DFT results

crystal  space group  theory  calculated direct band gap [eV]  experiment
monoclinic WPb₂O₅  C2/m, No. 12  PBE0@PBE  5.065  WPb2O5 (C2/c): band gap = 3.4 eV (powder, UV/Vis reflectance edge)